Calculated properties

Gd2Au2GaP (space group P-6m2) by r2SCAN → net magnetization 2.42 Bohr magnetons per atom
ZrHf2BC2 (space group P3m1, trigonal), +2% [0001] uniaxial strain, lateral dimensions fixed by PBEsol → electronic density of states near the Fermi level (within about 0.2 eV) 0.234 states/eV per atom
GaBP2 (space group P3m1, trigonal) by PBE → bulk modulus B_0 103 GPa
Sn2Ge3Te5 (space group C2/m, monoclinic), [100]–[010] shear strain: +2.4% by PBE (remark: doubtful: the gap is so narrow that the bands may be crossed or inverted) → calculated band gap E_g 0.09 eV
VNa2F6 (space group P-31m, trigonal) by PET-OMat-S (machine-learned potential) → Hill-averaged shear modulus G_H 22.42 GPa, Hill-averaged Young's modulus 57.09 GPa, energy per atom referenced to the P-3m1 structure -59.12 meV atom⁻¹, Poisson's ratio from the Hill-averaged bulk and shear moduli 0.274, polycrystalline longitudinal sound velocity 4.978 km/s, transverse acoustic velocity v_T in polycrystalline form 2.779 km/s
rhombohedral barium titanate, +0.8% (10-10) biaxial strain by PBE → strain energy E_s 0.604 meV atom⁻¹, average in-plane stress (tensile positive) 1.026 GPa
Mo2W2Se7Te (space group Pm, monoclinic), -2% (001) biaxial strain by PBE0@PBE → calculated smallest valence-to-conduction band gap at the same k-point 1.962 eV
CoMn5SiAs3 (space group Cmc21, orthorhombic) by PBE → maximum local spin moment 2.380 μB
ZnMgO2 (space group P3m1, trigonal) by rVV10 (remark: doubtful: it includes the strain energy of another functional's geometry) → enthalpy of formation -2.24 eV/atom
BiCuS2 (space group Pnma, orthorhombic), +3% uniaxial deformation along [100] by PBE → calculated band gap E_g 0.39 eV; vs measured: unstrained BiCuS2 (Pnma): band gap 1.65 eV
ZrSi (space group Cmmm) by PBE → volumetric mass density 5.433 g/cm3, mean nearest-neighbour distance 2.743 Å, unit-cell edge length a 3.927 Å, b-axis lattice constant 4.847 Å, lattice parameter c 3.831 Å, mean bond length between the Zr site and its 12 nearest neighbours 2.984 Å; vs measured: ZrSi (phase not stated): density 5.65 g/cm³ (X-ray density)
Ga2TeSe (space group R3m, rhombohedral) by optB88-vdW → enthalpy of formation -0.44 eV/atom
In5P2As3 (space group R3m), +1.5% biaxial strain in the (11-20) plane by PBEsol → atomic volume 27.6 Å3/atom
Zn5SSe3Te (space group Imm2), -1.5% biaxial strain in the (001) plane by PET-OMAD-S (machine-learned potential) → strain energy E_s 2.550 meV atom⁻¹, average in-plane stress (tensile positive) -1.202 GPa
4H-silicon carbide (space group P63mc, hexagonal), +2% uniaxial deformation along [11-20] by GFN1-xTB (tight binding) → frequency of the lowest Γ-point optical mode (negative values denote imaginary frequencies) 167.6 cm⁻¹
GaAlIn2O6 (space group R3, rhombohedral), pressure: 12 GPa by PBEsol → ΔV/V_0 -5.957 %
AlGaO3 (space group R3c, rhombohedral), +2.4% uniaxial deformation along [0001] by PBEsol → atomic volume 9.2 Å3/atom
Al4PSbAs2 (space group I-4, tetragonal), +1.6% (001) biaxial strain by PBE0 → calculated smallest valence-to-conduction band gap at the same k-point 2.321 eV
cerussite (lead carbonate) (space group Pnma, orthorhombic), -1% (001) biaxial strain by PBE → atomic volume 14.0 Å3/atom; vs measured: unstrained PbCO3 (Pnma): volume 13.54 Å³/atom (diffraction)
α-quartz-type iron phosphate, -1% (11-20) biaxial strain by PBE0 (remark: not the ground state) → maximum local spin moment 4.204 μB; vs measured: FePO4 (Pnma): ordered moment 4.15 μB (for Fe, at 2 K, by neutron diffraction, on a powder)
HfSn2SiO8 (space group C2/m) by r2SCAN → atomic volume 11.0 Å3/atom
SnCdAu2S4 (space group I-42m, tetragonal) by PBEsol+D3 → atomic volume 23.2 Å3/atom
CoRu5Mo2 (space group Amm2, orthorhombic) by PBEsol → calculated band gap E_g 0.00 eV
PbSiS4 (space group I-4, tetragonal), pressure: 1.5 GPa by PBEsol → atomic volume 23.4 Å3/atom
WNbS2Se2 (space group P-6m2, hexagonal) by optB88-vdW (remark: doubtful: it includes the strain energy of another functional's geometry) → enthalpy of formation -0.90 eV/atom
H2HgGeO4 (space group Pmc21, orthorhombic) by r2SCAN → enthalpy of formation -1.09 eV/atom
Co2AgAl (space group P-6m2) by WC → enthalpy of formation 0.13 eV/atom
Ni3In (space group I4/mmm, tetragonal), lattice fixed to that of TaNi3 by PBEsol → electronic density of states near the Fermi level (within about 0.2 eV) 1.083 states/eV per atom, Fermi-surface average of v_F 2.659 10⁵ m/s, maximum local spin moment 0.000 μB, direction-averaged ω_p 4.861 eV, in-plane Drude plasma frequency 4.708 eV, free-carrier plasma energy in the c direction 5.154 eV
face-centered cubic palladium, pressure: 20 GPa by MEAM (force field) → atomic volume 13.6 Å3/atom; vs measured: Pd (Fm-3m) at ambient pressure: volume 14.71 Å³/atom (diffraction)
YBaAs (space group I4/mmm, tetragonal), +1% (110) biaxial strain by PBE → unit-cell edge length a 4.471 Å, lattice parameter c 17.76 Å, volumetric mass density 5.634 g/cm3, mean nearest-neighbour distance 2.963 Å, shortest bond length from As to its first coordination sphere 2.875 Å, maximum first-shell bond length around arsenic 3.510 Å
SrZn2N2 (space group P2/m), -1.6% uniaxial strain along [100] by rev-vdW-DF2 → electronic density of states near the Fermi level (within about 0.2 eV) 0.208 states/eV per atom, strain energy E_s 0.963 meV atom⁻¹, tension-positive uniaxial stress -1.499 GPa
Mn2Sr2O5 (space group Pbam, orthorhombic), ferromagnetically ordered by PBEsol+U → calculated band gap E_g 0.19 eV